Calculated properties

Formula & Symmetry & observed & Method & Result \\
\hline
Be6C2N & No. 164 & - & r2SCAN & net magnetic moment μ 0.00 μB per atom \\
BaZrTeO6 & No. 188 & - & r2SCAN & energy relative to the most stable decomposition products 12 meV atom⁻¹ \\
beta-PdBi2 & - & volume 24.46 Å³/atom (diffraction) & r2SCAN & volume 25.2 Å³ per atom \\
BaLa2H6 & No. 139 & - & r2SCAN & volume 16.7 Å³ per atom \\